Simulation summary

Q: What does r2SCAN+rVV10 give for cristobalite-type phosphorus oxynitride (space group I212121, No. 24)?
A: The E_form is -1.32 eV atom⁻¹.
When PON (alloy, I-42d) is measured, the formation enthalpy is -371.7 kJ/mol (298 K, high-temperature solution calorimetry in sodium molybdate melt).

Q: What does HSE06+D3 give for RbAlTe2 (space group I-42d, No. 122)?
A: The mean atomic volume is 34.6 Å^3/atom.